We ran MACE-MPA-0 (machine-learned potential) on germanium-site boron (B<sub>Ge</sub>) in hafnium germanate (HfGeO<sub>4</sub>) (space group Cmmm) (-0.8% biaxial strain in the (010) plane (indexed on the ordered cell), 1 in 4) and found that its substitution energy is 0.6 eV. We ran r2SCAN meta-GGA on the (010) facet of TaNbAl<sub>6</sub> (space group C2/m) (slab thickness = 5.7 Å) and found that its surface energy is 2.2 J/m2. We ran PW91 on the (001) facet of SrNiO<sub>2</sub> (space group Cmcm) (slab thickness = 7.4 Å) and found that its net moment is 0.2 μB/atom. When carbon-site boron (B<sub>C</sub>) in silicon carbide (SiC) (space group I-4m2) (biaxial ε<sub>∥</sub> = +0.5% on (001), 6.25% B) is calculated with GGA-PBE, the lattice constant a is 3.112 Å, the lattice constant c is 4.411 Å, the mean distance from the doped site to its 4 nearest neighbours is 1.951 Å and the change in volume per atom is 0.794 %. When Cd4HgSTe4 (space group Imm2) is calculated with DFT-LDA, the energy of mixing from Hg5STe4 and Cd5STe4 in the Imm2 structure is 10.10 meV/atom. When the (100) facet of rutile molybdenum dioxide (space group P4<sub>2</sub>/mnm) (slab thickness = 11.7 Å) is calculated with GGA-PBEsol, the net moment is 0.6 μB/atom. When selenium-site arsenic (As<sub>Se</sub>) (next to 3 W) in WCrSe<sub>4</sub> (space group P-6m2) (1 in every 16 substituted) is calculated with rev-vdW-DF2, the lattice constant a is 3.267 Å, the lattice constant c is 12.64 Å, the mean distance from the doped site to its 3 nearest neighbours is 2.537 Å and the change in volume per atom is -1.296 %. When tellurium-site antimony (Sb<sub>Te</sub>) (site 2 of 2) in Sn<sub>2</sub>Ge<sub>4</sub>Se<sub>3</sub>Te<sub>3</sub> (space group Cm) (11.1% Sb doping) is calculated with GGA-PBEsol, the lattice constant a is 7.116 Å, the lattice constant b is 12.38 Å, the lattice constant c is 7.379 Å, the mean distance from the doped site to its 6 nearest neighbours is 2.944 Å and the change in volume per atom is -0.656 %. When nitrogen-site oxygen (O<sub>N</sub>) (next to 2 Ge and 1 Si) in Ge<sub>3</sub>Si<sub>3</sub>N<sub>8</sub> (space group R3) (1 in every 16 substituted) is calculated with GGA-PBEsol, the net spin moment of the cell is 0.926 μB and the largest spin moment on one atom is 0.104 μB. We ran MEAM (force field) on SiC<sub>3</sub> (space group Fmm2) (remark: doubtful: it relaxed to a cell whose proportions differ from the given one's by over 8%) and found that its volume is 8 Å³/atom. When K<sub>4</sub>ICl<sub>3</sub> (space group Pm-3m) is calculated with GGA-PBEsol, the longitudinal speed of sound in a polycrystal is 3.393 km/s, the transverse speed of sound in a polycrystal is 1.892 km/s and the elastic Debye temperature is 193.0 K. We ran r2SCAN meta-GGA on a sheet of WMoSe4 (space group C2/m) (2 layers) and found that its calculated band gap is 1.3 eV. Experimentally, Mo0.5W0.5Se2 (monolayer, P63/mmc) has an optical gap of 1.57 eV (monolayer, 300 K, photoluminescence). We ran r2SCAN meta-GGA on a (0001) thin film of nickel (Ni) (thickness ~8 Å, Pd replacing the outermost Ni atoms) and found that its density of states within about 0.2 eV of the Fermi level is 0.914 states/eV per atom, its spin polarisation near the Fermi level is -60.63 % and its largest spin moment on one atom is 0.892 μB. When a neutral vacancy on the zinc sublattice (V<sub>Zn</sub>) in Ti<sub>2</sub>ZnSn (space group Pmmm) (32-atom supercell) is calculated with GGA-PBEsol, the mean outward shift of the defect site's first shell of neighbours is -0.005 Å and the largest shift of a host atom is 0.062 Å. We ran rev-vdW-DF2 on ScInGe<sub>2</sub>Sb<sub>2</sub>Te<sub>8</sub> (space group R3m) and found that its energy of formation is -0.3 eV/atom. When C<sub>2</sub>As<sub>2</sub>Te (space group P-3m1) is calculated with PBE+D3(BJ), the volume is 16 Å³/atom.